Simulation summary

Compound  Symmetry  System  observed  Functional  Result
tetragonal BaSrCa₄P₂As₂  No. 107  -  -  r2SCAN meta-GGA  cell volume per atom 35.4 Å3/atom
orthorhombic CO₂  No. 60  at 1 GPa  -  HSE06+D3  theoretical bandgap energy 8.41 eV
Li2Ba2BiSb  Imma  -  -  TPSS  theoretical bandgap energy 0.23 eV
Au2CuAlTe4  C2  -  -  PET-OMat-S (machine-learned potential)  cell volume per atom 29.3 Å3/atom
cubic VNi₂Al  No. 225  -  -  DFT-LDA  E_f -0.41 eV/atom
trigonal AuCd₂SnBi  No. 156  -  -  DFT (PBEsol)  mean density of states in a window of roughly ±0.2 eV centred on EF 0.469 states/eV per atom
orthorhombic CrWB₈  No. 31  at 12 GPa  -  PET-OMat-S (machine-learned potential)  cell volume per atom 7.7 Å3/atom
LuScO3  R3c  -  -  r2SCAN meta-GGA  cell volume per atom 12.5 Å3/atom
orthorhombic GeSiO₄  No. 43  +1.5% uniaxial strain along [001]  -  GLLB-SC  harmonic average of the effective mass of holes over crystal directions 2.848 mₑ
orthorhombic Ta₂O₅  No. 59  -0.5% uniaxial strain along [100]  unstrained Ta2O5 (Amm2): band gap 4.0 eV (powder, diffuse reflectance)  DFT (PBEsol)  theoretical minimum vertical band gap 2.727 eV
tetragonal BeCd₄Te₅  No. 82  -  -  DFT (PBEsol)  unit-cell parameter a 9.947 Å; cell length c 6.325 Å; ρ_calc 5.819 g/cc; average nearest-neighbor distance 2.623 Å
monoclinic K₂Fe₂AlGaH₁₂  No. 5  -  -  HSE06 hybrid DFT  theoretical minimum vertical band gap 3.543 eV